[r²SCAN] CsLiCrO4 [F-43m]: net spin moment = 0.00 μB per atom
[GGA-PBEsol] spinel CuHf2S4: direction-averaged CLTE (PBEsol, full QHA, T = 300 K) = 8.1 ×10⁻⁶ K⁻¹, PBEsol thermal expansion mode cancellation ratio −α_neg/α_pos at 300 K = 5 %
[r2SCAN, from the optical spectrum] orthorhombic CaZn [#63]: Drude plasma frequency = 5.13 eV
[vdW-DF-cx] rhombohedral PdPtTe3 [#166]: density = 9.68 g/cc, formation energy with respect to competing phases = 10 meV per atom, electronic DOS g(EF) = 0.34 per eV per atom
[HSE] rhombohedral BiInSe2I [#160]: calculated bandgap = 1.48 eV
[r2SCAN+rVV10] rhombohedral BiScB2S6 [#148]: static εr = 24.4
[r²SCAN] PbO [P63/mmc]: cell volume per atom = 17.9 A^3/atom; vs experimental value: PbO (P4/nmm): volume = 19.64 Å³/atom (diffraction)
[HSE] hexagonal Cs5GeP3 [#189]: calculated bandgap = 0.57 eV
[r2SCAN+rVV10] tetragonal Ba2Zn [#139]: net spin moment = 0.00 μB per atom
[r2SCAN+rVV10] triclinic Hf2Te4O11Cl2 [#2]: E_f = -1.98 eV atom⁻¹
[r2SCAN+rVV10] tetragonal CdAs2 [#98]: density = 5.83 g/cc, formation energy with respect to competing phases = -25 meV per atom, energy of cohesion = 2.62 eV atom⁻¹; vs experimental value: density = 5.88 g/cm³ (tetragonal)
[r²SCAN] monoclinic Ga2Te3 [#9]: cell volume per atom = 32.1 A^3/atom
[strained cells' levels (r2SCAN, without spin-orbit coupling)] Li2MgH4 [Fd-3m], temperature: 600, bands: hse06, carriers: holes, doping: 21: DP constant for holes = 2.5 eV
[r2SCAN+rVV10] cubic La3Te2S2 [#199]: net spin moment = 0.00 μB per atom
[r²SCAN] Li2GeTeO6 [R3]: electronic part of the relative permittivity at the r²SCAN level = 3.32
[GGA-PBEsol] orthorhombic CsPbClF2 [#38]: E_f = -2.18 eV atom⁻¹
[r²SCAN] trigonal Li3H2F [#164]: electronic part of the relative permittivity at the r²SCAN level = 2.97
[HSE] Ba2TaSbO6 [R3]: calculated bandgap = 3.45 eV
[r²SCAN] Hg2GeS4 [I-42m]: density = 5.61 g/cc, energy of cohesion = 2.67 eV atom⁻¹
[r2SCAN+rVV10] monoclinic Cs2ZrSnTe4 [#13]: cell volume per atom = 37.8 A^3/atom
[r²SCAN] Cr2SeS [C2]: cell volume per atom = 18.1 A^3/atom
[r2SCAN+rVV10] triclinic PbGa2SiS6 [#1]: cell volume per atom = 22.8 A^3/atom
[HSE] tetragonal FrLaO2 [#122]: E_f = -2.50 eV atom⁻¹
[GGA-PBEsol] cubic Ti3ZnC [#221], wavelength: 633, thickness: 10: yellowness (b*) = 6, chroma = 9, flat-surface solar absorptance = 48 %, visible light transmittance of a film 10 nm thick = 17 %, energy width of the hyperbolic regime = 0.00 eV, reflectance contrast between polarisations at 633 nm = 0 points